Simulation summary

a model fitted to full electron-phonon transport (PBEsol, on bands fitted to HSE06's, with spin-orbit coupling) gives CaGeF6 (Fm-3m) a maximum p-type power factor (direction-averaged, from a model fitted to full matrix elements) of 3.0 μW/(cm K²).
G0W0@r2SCAN, with spin-orbit coupling where it matters, at 300 K gives SrMgSi (Pnma) a G0W0 hole density-of-states effective mass of 0.60 m0.
DFT (r2SCAN) predicts that Pd3Zn5 (P4/mmm) has a ρ_calc of 9.61 g/cm^3, a signed distance to the hull of all other phases (positive above) of 43 meV/atom, a cohesive energy of the solid of 2.90 eV atom⁻¹ and a DOS at EF of 0.29 per eV per atom.
DFT (r2SCAN) predicts that a LaCuTe2(11-1) slab (P21/c) has a γ_surf of 0.30 J m⁻².
hybrid DFT (HSE06) gives Ni2V4O9 (Cc) a theoretical band gap Eg of 1.13 eV.
anisotropic Eliashberg theory in r2SCAN gives ZrNb3C4 (R-3m) an anisotropic Migdal–Eliashberg critical temperature Tc (r²SCAN, SOC-corrected where applicable) of 14.4 K.
HSE06 with spin-orbit coupling where it matters, averaged at 300 K, over all directions gives ordered In0.125Ga0.875N (Cm) an average hole effective mass (HSE06) of 1.63 m0.
AMSET without the carriers' screening of phonons (r2SCAN's bands fitted to HSE06's, with spin-orbit coupling) gives MgGeP2 (I-42d) a Fröhlich scattering fraction for holes in the impurity-free crystal at 300 K of 92 %, an AMSET peak σS² along the most favorable axis divided by σS² along the least favorable axis at equal p-type doping and 300 K of 1.2, a (S²σ)_max for hole doping along the highest-PF axis (AMSET, T = 300 K) of 11.0 μW/(cm K²), an AMSET electrical conductivity at 300 K for a hole concentration of 10¹⁹ cm⁻³ of 138 S/cm and a μh (p = 10¹⁹ cm⁻³, 300 K, AMSET) of 86 cm2/V·s.
DFT (r2SCAN) predicts that a Ba5Nb2O10(100) slab (Cmc21) has a γ_surf of 0.67 J m⁻².
strained cells' levels (r2SCAN, without spin-orbit coupling) gives Sr3ZnON2 (P4/mmm) a hole deformation potential of 2.4 eV.
optB86b-vdW predicts that YCI (C2/m) has a ΔHf of -0.95 eV atom⁻¹.
DFT (r2SCAN) predicts that the (112) surface of BaAg2F4 (I41/a) has a γ_surf of 0.40 J m⁻².
DFT (r2SCAN) predicts that Ti4AlN2 (Cmcm) has a London magnetic penetration depth of the defect-free crystal (r2SCAN plus any SOC correction) of 74 nm, a ξ_clean (r²SCAN, incl. spin-orbit coupling correction, if any) of 1858 nm, a λep⟨(ħω)²⟩ in r²SCAN, including any correction for spin–orbit coupling of 528 meV², an α²F-weighted log-average phonon energy from r2SCAN, including any correction for SOC of 31.6 meV and a Jd (clean limit) of 1 MA/cm².
HSE06+MBD-FI (on r2SCAN+rVV10's structures, with its gain from restacking) gives ScSb3Te6 (R-3m) (scheme: MBD-FI, parts: layers) an E_exf (HSE06+MBD-FI) of 16.0 meV/Å².
hybrid DFT (HSE06) gives Rb2BaNb2O7 (Fmm2) a theoretical smallest direct gap of 3.72 eV and a theoretical band gap in the presence of spin-orbit coupling of 3.30 eV.
r2SCAN+D4 gives Ge2Te3 (C2) an atomic volume of 34.4 Å³/atom.
hybrid DFT (HSE06) gives ordered CuGaTe1.5S0.5 (C2) a ΔHf of -0.47 eV atom⁻¹.
When Ca2Nb2O7 (phase not stated) is measured, the band gap is 4.3 eV (powder). an optimally tuned hybrid with spin-orbit coupling gives pyrochlore calcium pyroniobate a theoretical band gap Eg of 3.67 eV.
DFT (r2SCAN) gives Ag4Zn3 (I4/mmm) a magnetic moment of 0.00 μB/atom.
r2SCAN+rVV10 gives Cu3Ta7O19 (P63/m) a bulk modulus B of 218 GPa.
DFT (r2SCAN) gives Sr4As2O (I4/mmm) an atomic volume of 27.4 Å³/atom.
r2SCAN+rVV10 with independent particles and HSE06's gap, where absorption reaches 1 per μm gives Ag2SiS3 (P21/c) (remark: by direct transitions alone, 0.40 eV above the indirect gap) a photon energy at α = 1 × 10⁴ cm⁻¹ of 2.92 eV.
HSE06 with spin-orbit coupling gives ordered Cd0.5Zn0.5Te (I-42d) a theoretical band gap Eg of 1.51 eV.
phonons at Γ and the response to a field (r2SCAN+rVV10) predicts that Ca5Bi6O8Cl12 (Immm) has an εs (AMSET input) of 18.1 and an effective phonon energy for polar optical scattering of 28 meV.
r2SCAN+rVV10 gives ordered Ba1.5Ca1.5SbN (P63/mmc) a ρ_calc of 4.88 g/cm^3, a signed distance to the hull of all other phases (positive above) of 65 meV/atom and a cohesive energy of the solid of 4.02 eV atom⁻¹.
r2SCAN+rVV10 gives In11S16 (P-4m2) a theoretical band gap Eg of 0.00 eV.
DFT (r2SCAN) gives Sc2Co3Si (P63/mmc) a ratio of the second-largest to the largest principal plasma energy of 0.51, a solar absorptivity of a planar surface of 41 %, a visible light transmission (VLT) at 10 nm film thickness of 21 %, a −ε1/ε2 at 633 nm of 0.05, an optical reflectivity at a wavelength of 633 nm of 59 % and a polarization contrast in reflectance at 633 nm of 4 points.
isotropic Eliashberg theory in r2SCAN predicts that YCuSi2 (C2/m) (spin-orbit: if heavy) has a Tc (iso. Eliashberg, r2SCAN, incl. any SOC correction) of 0.0 K.
Experiment gives GdBO3 (C2/c) a saturation moment per atom of 1.32 μB (powder, 2 K, magnetisation saturated in 9 T). DFT (r2SCAN) gives gadolinium orthoborate (GdBO3) (C2/c) (remark: the magnetic order is undecided) a magnetic moment of 0.00 μB/atom.
DFT (r2SCAN) gives Ni2TiIn (Fm-3m) a bulk modulus B of 164 GPa.
hybrid DFT (HSE06) gives liberite (lithium beryllium silicate) a ΔHf of -2.73 eV atom⁻¹.
DFT (r2SCAN) gives Na2AuAs (Cmcm) a ΔHf of -0.60 eV atom⁻¹.